| compound | symmetry | method | remark | cell volume per atom [A^3/atom] | experiment |
|---|---|---|---|---|---|
| alpha-ThSi2-type LaSi2 | - | B3LYP | - | 23 | - |
| Al2SiO4(OH)2 | Pnma | SCAN | - | 8 | - |
| Rb2CuVS4 | Fddd | B3LYP | - | 29 | volume = 26.55 Å³/atom (293 K, diffraction) |
| TiOCl | Pmmn | optB86b-vdW | - | 16 | volume = 17.06 Å³/atom (diffraction) |
| scheelite-type PbWO4 | I41/a | optB88-vdW | - | 15 | volume = 14.87 Å³/atom (1 K, diffraction) |
| AsI3 | R-3 | r2SCAN+D4 | - | 40 | volume = 40.19 Å³/atom (diffraction) |
| RbCuZrS3 | Cmcm | revPBE | - | 24 | - |
| perovskite BaZrS3 | Pnma | MS2 | - | 25 | - |
| RbCu2VS4 | Ama2 | optB88-vdW | - | 23 | volume = 22.71 Å³/atom (293 K, diffraction) |
| ferroelectric LiNbO3 | - | rVV10 | - | 11 | volume = 10.62 Å³/atom (293 K, diffraction) |
| L12 ScAl3 | Pm-3m | LAK | - | 17 | - |
| zinc-blende MgS | - | OFR2 | - | 22 | MgS (Fm-3m): volume = 17.61 Å³/atom (diffraction) |
| spinel MnCr2S4 | Fd-3m | PBE+U | - | 19 | volume = 18.45 Å³/atom (diffraction) |
| W5Si3-type V5Si3 | - | HSE06+D3 | - | 12 | volume = 13.21 Å³/atom (diffraction) |
| IrAs3 | Im-3 | SCAN | - | 19 | volume = 18.97 Å³/atom (diffraction) |
| CeNiC2 | Amm2 | PBEsol, at 300 K with vibrations, on the crystal relaxed again in that | - | 13 | - |
| PtAs2 | Pa-3 | OFR2 | - | 18 | volume = 17.70 Å³/atom (diffraction) |
| RbY(TeO3)2 | Pnma | PBE0 | - | 19 | volume = 17.90 Å³/atom (298 K, diffraction) |
| β-K3AlF6 | - | DFT (PBEsol) | - | 15 | - |
| BaSi2O5 | Pnma | r2SCAN meta-GGA | - | 15 | volume = 15.05 Å³/atom (diffraction) |
| Na2Ti2Sb2O | I4/mmm | r2SCAN+D4 | - | 20 | volume = 20.40 Å³/atom (diffraction) |
| melilite-type Sr2MgSi2O7 | - | PBE+D3 | - | 14 | volume = 13.81 Å³/atom (293 K, diffraction) |
| EuRu4Sb12 | Im-3 | r2SCAN+D3 | - | 24 | - |
| alpha-LiBO2 | - | PBE0 | - | 10 | volume = 9.26 Å³/atom (diffraction) |
| CsVO3 | Pbcm | RPBE | it relaxed far from the starting structure | 27 | volume = 19.11 Å³/atom (diffraction) |
| Ca5(BO3)3F | Cm | DFT-LDA | - | 12 | volume = 12.59 Å³/atom (diffraction) |
| ThS | Fm-3m | rev-vdW-DF2 | - | 23 | volume = 22.80 Å³/atom (diffraction) |
| α-Sn | - | DFT-LDA | - | 34 | volume = 34.19 Å³/atom (diffraction) |
| YCl3 | C2/m | vdW-DF3-opt2 | - | 30 | volume = 31.05 Å³/atom (diffraction) |
| L12 LaPd3 | - | revPBE | - | 19 | volume = 18.89 Å³/atom (diffraction) |
| cubic CaZrO3 | - | vdW-DF2 | - | 15 | volume = 12.99 Å³/atom (diffraction) |
| iridarsenite (IrAs2) | P21/c | vdW-DF-cx | - | 18 | volume = 17.34 Å³/atom (diffraction) |